Calculated properties

Rb2H2S (space group C2/c) | r2SCAN meta-GGA | static dielectric constant ε_0: 8.3
AuScS2 (space group R-3m) | DFT (PBEsol) | static dielectric constant ε_0: 13.9
barium zirconium oxide (space group P63/mmc) | r2SCAN meta-GGA | static dielectric constant ε_0: 43.1; vs observed: BaZrO3 (cubic perovskite, Pm-3m): static permittivity 36 (ceramic, 300 K, dielectric spectroscopy)
CdMgSSe (space group R3m), +1.5% biaxial strain in the (0001) plane | r2SCAN meta-GGA | static dielectric constant ε_0: 8.1
potassium lanthanum sulfide (space group R-3m), -1.5% uniaxial strain along [1-100] | r2SCAN meta-GGA | static dielectric constant ε_0: 11.8
Sc4La3BiO12 (space group P1), -1% biaxial strain in the (001) plane | r2SCAN meta-GGA | static dielectric constant ε_0: 45.4
MgB2GeO6 (space group R-3), +1.5% biaxial strain in the (11-20) plane | r2SCAN meta-GGA | static dielectric constant ε_0: 8.6
LaCoH6 (space group R-3m), -1% biaxial strain in the (0001) plane | r2SCAN meta-GGA | static dielectric constant ε_0: 24.0
BaSrAsBr (space group R3m) | DFT (PBEsol) | static dielectric constant ε_0: 12.8
SrCa5Te6 (space group C2/m) | DFT (PBEsol) | static dielectric constant ε_0: 12.4
Cs2Rb2Li2BiSb (space group Pm) | r2SCAN+D3(BJ)-ATM (remark: doubtful) | static dielectric constant ε_0: 10.8
ZnCdSn2O6 (space group R3) | DFT (PBEsol) (remark: doubtful) | static dielectric constant ε_0: 15.9